Calculated properties

At the DFT (LDA) level, In2PtSr (space group #11) shows a computed VBM–CBM gap of 0.0 eV.
At the DFT-PBEsol level, ordered RuGe0.5Si0.5 (space group #225) shows a computed VBM–CBM gap of 0.0 eV. As measured, RuGe0.5Si0.5 (alloy, P213) has a band gap of 0.2 eV (electrical transport).
According to HSE03, a Cu2La2O5(1 0 0) slab (space group #55) (thickness t = 5.4 Å) has a computed VBM–CBM gap of 0.0 eV.
At the HISS level, an AlGa8Pd6(10-11) slab (space group #148) (thickness t = 11.7 Å) shows a computed VBM–CBM gap of 0.0 eV.
At the PBEsol+DMFT level, a sheet of TaMoSe4 (space group Pm) (1 layer) shows a computed VBM–CBM gap of 0.0 eV.
According to GAM, a (001) slab of Ag2Al4La3 (roughly 8 angstroms thick, using the ordered phase's crystallographic axes, outermost aluminum atoms replaced by magnesium) has a computed VBM–CBM gap of 0.0 eV.
According to r²SCAN+SOC, GaGe2Na5 (space group #11) has a computed VBM–CBM gap of 0.4 eV.
At the HSEsol level, an InTi(1 0 0) slab (space group #51) (thickness t = 9.7 Å) shows a computed VBM–CBM gap of 0.0 eV.